Computed values

Q: What does PET-OMat-S+D3(BJ) (machine-learned potential) give for monoclinic CdZnCl4 (P2/m, No. 10)?
A: The bulk modulus is 22 GPa.

Q: What does MACE-MPA-0 (machine-learned potential) give for monoclinic Ta3Si5Ge (C2, No. 5)?
A: The bulk modulus is 237 GPa.

Q: What does revPBE give for monoclinic K4AgAuAs2 (C2/m, No. 12)?
A: The bulk modulus is 19 GPa.

Q: What does GFN1-xTB (tight binding) give for monoclinic B4P3N (Cm, No. 8)?
A: The bulk modulus is 187 GPa.

Task: estimate the Stillinger-Weber (force field) result for trigonal Hg3Zn3Se3TeS2 (P31m, No. 157).
Answer: bulk modulus 65 GPa

Task: estimate the PET-MAD-S 1.6 (machine-learned potential) result for orthorhombic SnPtTe4 (Imma, No. 74).
Answer: bulk modulus 27 GPa

Task: estimate the GGA-PBE result for rhombohedral WSiC2 (R3m, No. 160).
Answer: bulk modulus 221 GPa

Q: What does r²SCAN give for tetragonal K5Ca2P3 (I4/mmm, No. 139)?
A: The bulk modulus is 25 GPa.

Q: What does PET-OMat-S (machine-learned potential) give for monoclinic HfTiSi2Ge2 (P2, No. 3)?
A: The bulk modulus is 121 GPa.

Q: What does MACE-MPA-0 (machine-learned potential) give for rock-salt BaO (Fm-3m, No. 225)?
A: The bulk modulus is 64 GPa.
As measured, it has a bulk modulus of 75.4 GPa.

Task: estimate the MACE-MPA-0 (machine-learned potential) result for YSc2In2N5 (I4mm).
Answer: bulk modulus 159 GPa

Q: What does CHGNet 0.3.0 (machine-learned potential) give for monoclinic Mn2V2O7 (C2/m, No. 12)?
A: The bulk modulus is 74 GPa.